Formula & Symmetry & Case & Method & Remark & Result & experiment \\
\hline
yttrium manganese germanide (YMn2Ge2) & I4/mmm & - & hybrid DFT (HSE06) & - & density of states N(E) averaged over approximately EF ± 0.4 eV 0.254 states/eV per atom; spin polarisation of the electronic states near the Fermi level -26.22 %; largest local spin magnetic moment μ_spin 4.079 μB & ordered moment = 2.23 μB (for Mn, 2 K, neutron powder diffraction) \\
Sc-Ir-Ga compound Sc3Ir2Ga3 & P31m & point defect Lu_Sc, 1/9 substitution & PET-OMAD-S (machine-learned potential) & - & substitution energy 0.16 eV & - \\
lanthanum cobalt copper oxide (La2CoCuO6) & R-3 & (11-20) face, 10.9 Å thick layer & DFT-PBEsol & doubtful: the cell isn't fully relaxed & density of states N(E) averaged over approximately EF ± 0.2 eV 0.639 states/eV per atom; spin polarisation of the electronic states near the Fermi level -70.45 %; largest local spin magnetic moment μ_spin 1.563 μB & - \\
Ti-Mn-Al compound Ti3Mn8Al & P3m1 & point defect Zr_Ti (next to 3 Al, 12 Mn and 1 Ti), 1/9 substitution & r2SCAN+SOC & - & density of states N(E) averaged over approximately EF ± 0.4 eV 1.053 states/eV per atom & - \\
Al2Ga2N3P & R3m & neutral point defect P_Ga (next to 1 N), simulation box of 32 atoms & hybrid DFT (HSE06) & - & density of states N(E) averaged over approximately EF ± 0.4 eV 0.009 states/eV per atom & - \\
magnesium zinc aluminum germanide (Mg3ZnAl3Ge2) & P31m & neutral point defect V_Al, simulation box of 27 atoms & DFT (LDA) & - & density of states N(E) averaged over approximately EF ± 0.4 eV 0.292 states/eV per atom & - \\
americium(II) iodide (AmI2) & P21/c & (001) face, 15.2 Å thick layer & HISS & - & valence band maximum below the vacuum level 5.11 eV & - \\
Y-Ru-Pt compound Y4RuPt3 & P4/mmm & (110) face, 4.8 Å thick layer & DFT (r2SCAN) & - & workfunction 2.96 eV & - \\
Mg3Sc4Cu & P4/mmm & (110) surface, 11.5 Å film & DFT-PBEsol & - & surface energy γ 1.22 J/m^2 & - \\
fluorite-type Sn2Pt & Fm-3m & point defect Cu_Pt, 12.5% Cu-doped & vdW-DF3-opt1 & - & density of states N(E) averaged over approximately EF ± 0.4 eV 0.383 states/eV per atom & - \\
tin(II) oxalate (SnC2O4) & C2/c & point defect B_C, 1/12 substitution & DFT (LDA) & doubtful: it includes the strain energy of another functional's geometry & substitution energy -1.14 eV & - \\
AlGa5P4As2 & Pm & point defect Pb_Ga (site 3 of 5), 20% Pb-doped & DFT (r2SCAN) & - & calculated largest spacing between adjacent energy levels near the Fermi level 0.413 eV; calculated occupied-unoccupied gap 0.000 eV & - \\